Computed values

[PET-OMat-S (machine-learned potential)] Fe₂PtPd (110) surface (P4/mmm, #123), 9.5 Å thick: E_surf = 2.02 J m⁻²
[r2SCAN meta-GGA] In₃Ti₂SnO₆ (C2/m, #12): volume = 14.6 Å³/atom
[r2SCAN meta-GGA] Sn₂InSbTe₅ (P2₁, #4), two-dimensional crystal, N = 2 layers: electron affinity (EA) = 3.60 eV
[DFT (PBEsol)] Ba₂Sr₂HfTiS₈ (Amm2, #38): volume = 24.9 Å³/atom
[HISS] Sc4InC2S (P-6m2), (11-20) surface, 5.0 Å film (remark: doubtful: it includes the strain energy of another functional's geometry): E_surf = 1.81 J m⁻²
[r²SCAN+D3(BJ)] Mg₃Sn₅O₈ (Cmm2, #35), two-dimensional crystal, thickness 1 layer (remark: doubtful): electron affinity (EA) = 2.82 eV
[HSE06 hybrid DFT] AgBi3O4Br2 (Amm2), (110) surface, 3.9 Å film: electron affinity (EA) = 3.51 eV
[PET-MAD-S 1.6+D3(BJ) (machine-learned potential)] SnPtS₂Se₂ (Cm, #8): compression modulus = 42 GPa
[DFT (PBEsol)] Ni6InGa (P4/mmm): mean density of states in a window of roughly ±0.4 eV centred on E_F = 1.057 states/eV per atom, DOS spin polarization near E_F = -26.94 %, highest spin moment of any atom = 0.344 μ_B
[DFT (PBEsol)] Cd₄HgSeTe₄ (Imm2, #44): Hill shear modulus = 14.17 GPa, Hill Young's modulus E_H = 38.29 GPa, Poisson's ratio (Voigt–Reuss–Hill average) = 0.351, polycrystalline longitudinal elastic wave velocity v_l = 3.146 km/s, transverse wave speed c_T in a polycrystalline solid = 1.507 km/s
[PET-MAD-S 1.6 (machine-learned potential)] BeCdZnTe₃ (P3m1, #156): compression modulus = 45 GPa
[HSE03] BaSr₈Ca₄ (I4/m, #87): calculated electronic band gap = 0.00 eV
[r2SCAN meta-GGA] TiPdGe (P-6m2), neutral Ti-on-Pd antisite, 36-atom cell: average nearest-neighbor outward relaxation at the defect site = 0.029 Å, maximum atomic displacement in the host lattice = 0.053 Å
[DFT-LDA] Ge₃Bi₁₂Si₂Te₁₉ (P31m, #157), middle pair (remark: doubtful: it includes the strain energy of another functional's geometry): pair interaction energy E_int (negative values indicate attraction) = -0.534 eV
[HSE06 hybrid DFT] L12 MnPd₃, neutral manganese vacancy, 32 atoms/cell: mean density of states in a window of roughly ±0.4 eV centred on E_F = 0.424 states/eV per atom, DOS spin polarization near E_F = -47.63 %, M_tot per cell = 37.78 μ_B, highest spin moment of any atom = 4.480 μ_B
[HSE12s] RbKAg₂Te₂ (112̄0) surface (P3̄m1, #164), 9.5 Å thick (remark: doubtful: it includes the strain energy of another functional's geometry): E_surf = 0.32 J m⁻²
[HISS] Ti4NiPt3Ge4 (P-43m): calculated electronic band gap = 1.10 eV
[r²SCAN+SOC] LaRh4Sn6 (I-42m), (001) surface, 9.6 Å film: work function φ = 4.59 eV
[MVS] TiMnRuSn (110) surface (F4̄3m, #216), 4.3 Å thick (remark: doubtful): mean density of states in a window of roughly ±0.2 eV centred on E_F = 0.540 states/eV per atom, DOS spin polarization near E_F = 0.54 %, highest spin moment of any atom = 3.644 μ_B
[rev-vdW-DF2] Ga₄Al₂In₂TeSe₃S₄ (Cm, #8): formation energy from the elements = -0.62 eV atom⁻¹
[HISS] Na₂LiCoH₆ (112̄0) surface (P3̄m1, #164), 5.0 Å thick: calculated direct gap E_g,dir = 4.912 eV
[HSE06+D3] HfPt2S2Se4 (C2/m), sheet, 1 layer: electron affinity (EA) = 4.33 eV
[MACE-MPA-0 (machine-learned potential)] SeO₃ (selenium trioxide) (P6₃22, #182): volume = 10.2 Å³/atom; vs lab value: SeO3 (P-421c): volume = 15.32 Å³/atom (diffraction)
[MS0] CaGeO₃ (calcium metagermanate) (C2/c, #15), (001) surface, 8.0 Å thick: IP = 5.82 eV